At the MACE-MPA-0 (machine-learned potential) level, cristobalite-type BPO4 (I-4) shows a shear modulus (Hill average) of 60.90 GPa, a Young's modulus (Hill average) of 134.2 GPa, an elastic constant C11 of 154.6 GPa, an elastic constant C12 of -45.27 GPa, an elastic constant C13 of 41.24 GPa and an elastic constant C33 of 148.2 GPa.

According to PET-MAD-S 1.6 (machine-learned potential), YInN2 (P4/nmm, no. 129) has a shear modulus (Hill average) of 105.1 GPa, a Young's modulus (Hill average) of 256.9 GPa, an elastic constant C11 of 287.3 GPa, an elastic constant C12 of 55.98 GPa, an elastic constant C13 of 103.2 GPa and an elastic constant C33 of 297.5 GPa.

According to MACE-MPA-0 (machine-learned potential), Sr2NbSnO6 (P4/mmm, no. 123) has a shear modulus (Hill average) of 70.49 GPa, a Young's modulus (Hill average) of 179.2 GPa, an elastic constant C11 of 260.7 GPa, an elastic constant C12 of 61.09 GPa, an elastic constant C13 of 66.97 GPa and an elastic constant C33 of 262.1 GPa.

At the SevenNet-0 (machine-learned potential) level, Ga2Ni2Sn (P4/mbm, no. 127) shows a shear modulus (Hill average) of 20.71 GPa, a Young's modulus (Hill average) of 58.76 GPa, an elastic constant C11 of 143.0 GPa, an elastic constant C12 of 102.7 GPa, an elastic constant C13 of 107.8 GPa and an elastic constant C33 of 163.8 GPa.

At the PET-MAD-S 1.6+D3(BJ) (machine-learned potential) level, wurtzite CdTe (P63mc) shows a shear modulus (Hill average) of 12.85 GPa, a Young's modulus (Hill average) of 34.82 GPa, an elastic constant C11 of 58.42 GPa, an elastic constant C12 of 32.96 GPa, an elastic constant C13 of 27.52 GPa and an elastic constant C33 of 67.16 GPa. Measurements on CdTe (F-43m) find a shear modulus of 14.2 GPa. Measurements on CdTe (zincblende, F-43m) find a Young's modulus of 37 GPa.

At the MACE-MPA-0 (machine-learned potential) level, TiMoRu3Ni3 (P4mm, no. 99) shows a shear modulus (Hill average) of 91.09 GPa, a Young's modulus (Hill average) of 239.7 GPa, an elastic constant C11 of 303.2 GPa, an elastic constant C12 of 163.8 GPa, an elastic constant C13 of 184.2 GPa and an elastic constant C33 of 282.1 GPa.

At the PET-OMAD-S (machine-learned potential) level, Sr2Pt5Zn5 (Amm2) shows a shear modulus (Hill average) of 40.95 GPa and a Young's modulus (Hill average) of 109.7 GPa.

At the SevenNet-l3i5 (machine-learned potential) level, Fe5Co2Pt2Ni (P4/mmm, no. 123) (remark: doubtful: it relaxed to a cell whose proportions differ from the given one's by over 8%) shows a shear modulus (Hill average) of 50.52 GPa, a Young's modulus (Hill average) of 130.4 GPa, an elastic constant C11 of 174.4 GPa, an elastic constant C12 of 14.28 GPa, an elastic constant C13 of 102.2 GPa and an elastic constant C33 of 242.6 GPa.

At the PET-OMat-S (machine-learned potential) level, Sr2AlVO6 (P4/mmm, no. 123) shows a shear modulus (Hill average) of 103.3 GPa, a Young's modulus (Hill average) of 255.0 GPa, an elastic constant C11 of 280.3 GPa, an elastic constant C12 of 109.0 GPa, an elastic constant C13 of 105.9 GPa and an elastic constant C33 of 241.4 GPa.

At the SevenNet-0+D3(BJ) (machine-learned potential) level, Bi3TaO7 (P-1) shows a shear modulus (Hill average) of 42.69 GPa, a Young's modulus (Hill average) of 112.2 GPa, a Poisson's ratio (Hill average) of 0.314, a longitudinal speed of sound in a polycrystal of 4.091 km/s, a transverse speed of sound in a polycrystal of 2.132 km/s and an elastic Debye temperature of 289.4 K.

At the SevenNet-l3i5 (machine-learned potential) level, TiN shows a shear modulus (Hill average) of 140.2 GPa, a Young's modulus (Hill average) of 362.3 GPa, an elastic constant C11 of 509.6 GPa, an elastic constant C12 of 180.5 GPa, an elastic constant C44 of 126.0 GPa and a Poisson's ratio (Hill average) of 0.292. Experiment gives it a shear modulus of 210 GPa (polycrystal, 298 K), a Young's modulus of 450 GPa (298 K), a C11 of 625 GPa (cubic), a C12 of 165 GPa (cubic), a C44 of 170 GPa (cubic) and a Poisson's ratio of 0.222 (ceramic, hot isostatically pressed at 180 MPa, about 99.3% dense, vibrating discs).

According to DFT (r2SCAN), alpha-PbO2 (Pbcn) has a shear modulus (Hill average) of 45.54 GPa, a Young's modulus (Hill average) of 121.7 GPa, a Poisson's ratio (Hill average) of 0.336, a longitudinal speed of sound in a polycrystal of 4.382 km/s, a transverse speed of sound in a polycrystal of 2.177 km/s and an elastic Debye temperature of 303.4 K.

At the SevenNet-0 (machine-learned potential) level, PbFe2SnO6 (P4/mmm, no. 123) shows a shear modulus (Hill average) of 26.96 GPa, a Young's modulus (Hill average) of 75.60 GPa, an elastic constant C11 of 146.8 GPa, an elastic constant C12 of 133.5 GPa, an elastic constant C13 of 103.5 GPa and an elastic constant C33 of 181.6 GPa.

According to DFT (LDA), BP (R3m, no. 160) has a shear modulus (Hill average) of 50.26 GPa, a Young's modulus (Hill average) of 121.6 GPa, an elastic constant C11 of 425.9 GPa, an elastic constant C12 of 114.4 GPa and an elastic constant C13 of 0.15 GPa. In the lab, BP (F-43m) shows a shear modulus of 136 GPa and a Young's modulus of 324 GPa.

According to LAK, α-Mg3Bi2 (remark: doubtful) has a shear modulus (Hill average) of 13.05 GPa, a Young's modulus (Hill average) of 34.74 GPa, an elastic constant C11 of 59.07 GPa, an elastic constant C12 of 28.08 GPa, an elastic constant C13 of 16.26 GPa and an elastic constant C33 of 69.50 GPa. When it is measured, the shear modulus is 13.4 GPa (resonant ultrasound spectroscopy) and the Young's modulus is 36 GPa (by resonant ultrasound spectroscopy).

At the SevenNet-l3i5 (machine-learned potential) level, Ba2NbSnO6 (P4/mmm, no. 123) shows a shear modulus (Hill average) of 78.66 GPa, a Young's modulus (Hill average) of 197.2 GPa, an elastic constant C11 of 260.6 GPa, an elastic constant C12 of 62.99 GPa, an elastic constant C13 of 77.75 GPa and an elastic constant C33 of 242.5 GPa.

According to SevenNet-0 (machine-learned potential), Pt2PdNiSi4 (Pm) has a shear modulus (Hill average) of 35.04 GPa and a Young's modulus (Hill average) of 97.56 GPa.

According to vdW-DF2, B1 InN (on the lattice of ScN) has a shear modulus (Hill average) of 130.9 GPa, a Young's modulus (Hill average) of 335.3 GPa, an elastic constant C11 of 429.6 GPa, an elastic constant C12 of 167.5 GPa and an elastic constant C44 of 130.8 GPa.

At the GFN1-xTB (tight binding) level, Ga2Al3As5 (R3m) shows a shear modulus (Hill average) of 28.77 GPa, a Young's modulus (Hill average) of 74.87 GPa, an elastic constant C11 of 107.6 GPa, an elastic constant C12 of 43.95 GPa, an elastic constant C13 of 37.42 GPa and an elastic constant C33 of 112.8 GPa.

At the SevenNet-l3i5 (machine-learned potential) level, Hf2VC3 (P-3m1, no. 164) shows a shear modulus (Hill average) of 167.3 GPa, a Young's modulus (Hill average) of 411.5 GPa, an elastic constant C11 of 475.6 GPa, an elastic constant C12 of 145.4 GPa, an elastic constant C13 of 151.8 GPa and an elastic constant C33 of 437.8 GPa.

At the PET-OMat-S (machine-learned potential) level, CuNi2AuSn2 (P-3m1, no. 164) shows a shear modulus (Hill average) of 16.89 GPa, a Young's modulus (Hill average) of 48.38 GPa, an elastic constant C11 of 161.1 GPa, an elastic constant C12 of 118.8 GPa, an elastic constant C13 of 83.72 GPa and an elastic constant C33 of 180.3 GPa.

According to MACE-MPA-0+D3(BJ) (machine-learned potential), Sr2HfPbO6 (Fm-3m, no. 225) has a shear modulus (Hill average) of 77.17 GPa, a Young's modulus (Hill average) of 197.0 GPa, an elastic constant C11 of 283.2 GPa, an elastic constant C12 of 78.43 GPa, an elastic constant C44 of 63.78 GPa and a Poisson's ratio (Hill average) of 0.276.

According to DFT (PBE), AlN (F-43m, no. 216) has a shear modulus (Hill average) of 121.8 GPa, a Young's modulus (Hill average) of 300.6 GPa, an energy relative to the wurtzite structure of 20.80 meV/atom, a Poisson's ratio (Hill average) of 0.234 and a Vickers hardness (empirical estimate) of 18.39 GPa. Measurements on AlN (P63mc) find a shear modulus of 135 GPa (isotropic average of measured elastic constants) and a Poisson's ratio of 0.25 (ceramic, 298 K). Measurements on AlN (hexagonal, P63mc) find a Young's modulus of 350 GPa (ceramic) and a Knoop hardness of 1230 kgf/mm² (load 1 kgf).

At the PET-OMAD-S (machine-learned potential) level, LiPd2Si (Fm-3m) shows a shear modulus (Hill average) of 34.46 GPa, a Young's modulus (Hill average) of 96.15 GPa, an elastic constant C11 of 164.4 GPa, an elastic constant C12 of 147.1 GPa, an elastic constant C44 of 78.21 GPa and a Poisson's ratio (Hill average) of 0.395.